First-principles data

According to PBE, MgAg2(110) surface (C2/m, #12) (11.9-Å-thick slab) has a work function of 3.78 eV.
At the PBEsol level, TiPdSi2(010) surface (P21/m, #11) (7.0-Å-thick slab) shows a work function of 4.55 eV.
At the PBE level, the (10-10) surface of HfTa2O6 (P-3m1) (12.6 Å film) shows a work function of 3.13 eV.
According to optB88-vdW, a sheet of graphite (C) (P63/mmc) (5 layers) has a work function of 4.51 eV. Experimentally, C (graphene, P63/mmc) has a work function of 4.39 eV (monolayer, threshold X-PEEM).
At the PBEsol level, GaAl(100) surface (C2/m, #12) (4.7-Å-thick slab) shows a work function of 4.29 eV.
At the PBEsol level, Nb3MoCo2(110) surface (Fmm2, #42) (6.4-Å-thick slab) shows a work function of 4.35 eV.
According to r2SCAN, CoCu5(001) surface (P2/m, #10) (6.2-Å-thick slab) has a work function of 4.76 eV.
At the PBE+D3(BJ) level, a nanosheet of WSSe (R3m, #160) (5 monolayers) (remark: doubtful) shows a work function of 3.25 eV.
At the vdW-DF-cx level, a (110)-oriented slab of YNbPd (ca. 9 Å thick, outermost palladium exchanged for gold) shows a work function of 3.55 eV.
At the PW91 level, NbIr3(111) surface (Pm-3m, #221) (9.1-Å-thick slab) shows a work function of 4.75 eV.
According to PBE, V2CN(110) surface (P4/mmm, #123) (8.3-Å-thick slab) has a work function of 3.98 eV.
According to r2SCAN, Zr3TiN2(010) surface (Amm2, #38) (15.4-Å-thick slab) has a work function of 3.34 eV.